Pd3Au (Pmm2) | r2SCAN | V/N 16 A^3/atom
Sr3Sc2O5Se (P4/mmm) | r2SCAN (remark: doubtful) | hole effective mass (harmonic mean over directions) 1.028 m₀
calcium gallium aluminum sulfide CaGaAlS4 (Cmcm) | PBEsol | relative permittivity εr (electronic contribution, averaged over directions) 5.170 | long-wavelength refractive index n∞ averaged over polarisation directions 2.274
intermetallic La2CuAu (R-3m), on the lattice of La2PtAu | LDA | density of states N(E) averaged over approximately EF ± 0.2 eV 1.767 states/eV per atom | average electron speed at the Fermi level 1.899 10⁵ m/s
intermetallic RhAl (P42/mmc) | TPSS | density of states N(E) averaged over approximately EF ± 0.2 eV 0.641 states/eV per atom
Y3Sb2S (P-3m1) | r2SCAN | bulk resistivity at room temperature 40 uOhm cm
ordered Sr0.8Ca0.2Te (I4/mmm) | PBEsol | minimum optical phonon frequency ω_min at the Γ point (imaginary modes negative) 30.54 1/cm | relative permittivity εr (electronic contribution, averaged over directions) 6.336 | average κL at room temperature 6.501 W m⁻¹ K⁻¹ | κL perpendicular to c at room temperature 7.300 W m⁻¹ K⁻¹ | orientation-averaged phonon thermal conductivity at room temperature for isotopically pure material 6.661 W m⁻¹ K⁻¹ | long-wavelength refractive index n∞ averaged over polarisation directions 2.517
copper vanadium oxide CuVO3 (Cmcm) | LDA | ΔHf -1.9 eV atom⁻¹
cobalt aluminum tin silicide Co2Al2SnSi (Imma) | LDA | net magnetization 0.1 Bohr magnetons per atom
BaSrPH (P63mc) | r2SCAN | total (electronic + ionic) dielectric constant 13
MgH4O2Br2 (C2/m) | GW (G0W0 from r2SCAN) | theoretical electronic band gap 7.5 eV
lead cadmium tin selenide PbCdSn2Se4 (P2/m), -1.5% uniaxial strain along [100] | PET-MAD-S 1.6 (machine-learned potential) | strain-induced change in total energy 0.987 meV per atom | uniaxial stress σ (positive in tension) -0.782 GPa
Hf4C2AsTe (P-6m2) | SevenNet-l3i5 (machine-learned potential) | GH 64.16 GPa | VRH Young's modulus 170.6 GPa | C11 252.6 GPa | C12 118.1 GPa | C13 129.7 GPa | C33 238.9 GPa
lithium vanadium nitride LiVN2 (I-42d) | HSE06 | V/N 11 A^3/atom
intermetallic Ta3Sn (Cmcm) | HSE06 (remark: without LO-TO splitting) | maximum zone-center phonon frequency (no LO-TO splitting) 212 1/cm
L12 Mn3Ge (Pm-3m), -2% biaxial strain in the (001) plane | PBEsol+SOC | density of states N(E) averaged over approximately EF ± 0.2 eV 1.249 states/eV per atom | highest spin moment of any atom 2.291 μ_B | largest magnitude of the atomic orbital moment μL 0.019 μ_B; vs measured: unstrained Mn3Ge (Pm-3m): ordered moment = 0.87 μB (powder, for Mn, saturation magnetisation per Mn)
tin magnesium oxide Sn3MgO4 (Amm2) | r2SCAN+rVV10 | minimum optical phonon frequency ω_min at the Γ point (imaginary modes negative) 84.78 1/cm
Y6Zn4GaSn (C2/m) | HSE06 | density of states N(E) averaged over approximately EF ± 0.4 eV 0.472 states/eV per atom
Ag8TeF6 (R-3) | LDA (remark: doubtful: it includes the strain energy of another functional's geometry) | ΔHf -0.9 eV atom⁻¹
Pd2Cd5Ag (Cmmm) | AM05 | density of states N(E) averaged over approximately EF ± 0.2 eV 0.322 states/eV per atom
InGa2Zn (Pmmm) | PBEsol | bulk modulus B0 57 GPa
ordered Mg0.75Zn0.25Se (Amm2), +2% biaxial strain in the (010) plane, other dimensions held | r2SCAN+D4 | theoretical minimum direct energy gap 2.519 eV
lithium barium indium antimonide LiBaInSb2 (I-4m2) | r2SCAN | hole effective mass (harmonic mean over directions) 0.086 m₀
intermetallic BaZnGa2Al (I-4m2) | r2SCAN | V/N 22 A^3/atom
TiPtSSe3 (P3m1) | r2SCAN+rVV10 | minimum optical phonon frequency ω_min at the Γ point (imaginary modes negative) 29.44 1/cm
Ta3W6Nb2Mo (Immm) | PBEsol | longitudinal acoustic velocity (polycrystalline average) 4.978 km/s | speed of sound (shear waves, polycrystal) 2.521 km/s | Debye temperature from elastic constants 331.9 K
strontium platinum arsenide SrPtAs (P63/mmc) | r2SCAN | lattice parameter a 4.261 Å | c-axis length 9.048 Å | theoretical density 8.348 g/cm^3 | average nearest-neighbor distance 2.754 Å; vs measured: a = 4.246, c = 8.967 Å (modified Ni2In type)
TiCr2 (Fd-3m), +1.12% shear strain between [001] and [110] | PET-OMat-S (machine-learned potential) (remark: without LO-TO splitting) | maximum zone-center phonon frequency (no LO-TO splitting) 414 1/cm
Ga3N2Sb (Cm) | MGGAC | density of states N(E) averaged over approximately EF ± 0.4 eV 0.155 states/eV per atom
intermetallic Sc3Pd2Mg (P4/mmm) | r2SCAN+rVV10 (remark: doubtful: it includes the strain energy of another functional's geometry) | ΔHf -0.6 eV atom⁻¹
potassium lithium iridium bromide K2LiIrBr6 (P-3m1) | PBEsol | total (electronic + ionic) dielectric constant 10
intermetallic Ag6Zn (C2/m) | r2SCAN (remark: without LO-TO splitting) | maximum zone-center phonon frequency (no LO-TO splitting) 159 1/cm